Simulation summary

When BaSeP2O8 (C2/m) (-4.5% biaxial strain in the (001) plane) is calculated with PBEsol, the volume is 13 Å³/atom.
We ran PET-OMAD-S (machine-learned potential) on CuHg2AlSe4 (Cm) and found that its volume is 25 Å³/atom.
When KLuTe2 (P63/mmc) is calculated with BEEF-vdW, the volume is 36 Å³/atom.
We ran r2SCAN on Rb2Na2Pb4SbAs3 (Cm) (-1% biaxial strain in the (001) plane) and found that its volume is 33 Å³/atom.
We ran PET-OMat-S (machine-learned potential) on strontium calcium germanide (Sr3Ca3Ge10) (C2, monoclinic) and found that its volume is 25 Å³/atom.
We ran r2SCAN on MoWIr6Ge8 (R3) (at 4 GPa) and found that its volume is 15 Å³/atom.
We ran PBEsol on intermetallic LiZrCoPb (P4_2/mmc, tetragonal) and found that its volume is 16 Å³/atom.
When GeS7Sb4 (P-3m1, trigonal) is calculated with LDA, the volume is 22 Å³/atom.
When Ge3Se5Sn3Te (P4mm, tetragonal) ((001) biaxial strain, ε = +1.6%) is calculated with SOGGA11, the volume is 25 Å³/atom.
When MgPb2S2Se2Sn (Pm, monoclinic) is calculated with PBEsol, the volume is 24 Å³/atom.
When intermetallic CrCo2 (Cm, monoclinic) is calculated with PBEsol, the volume is 10 Å³/atom.
We ran PBEsol on CsPbCO3H (P-6m2) (at 4.5 GPa) and found that its volume is 16 Å³/atom.
When HfMo3N4 (C2/m) (-2% uniaxial strain along [001]) is calculated with PET-OMAD-S (machine-learned potential), the volume is 10 Å³/atom.
We ran rVV10 on CCl3F3Ge (C2/m, monoclinic) and found that its volume is 21 Å³/atom.
We ran HSE06 on B1 AsIn and found that its volume is 23 Å³/atom. When AsIn (F-43m) is measured, the volume is 27.79 Å³/atom (diffraction).
We ran r2SCAN on intermetallic Pd4Ag5 (C2/m, monoclinic) ((001) biaxial strain, ε = -1.5%) and found that its volume is 16 Å³/atom.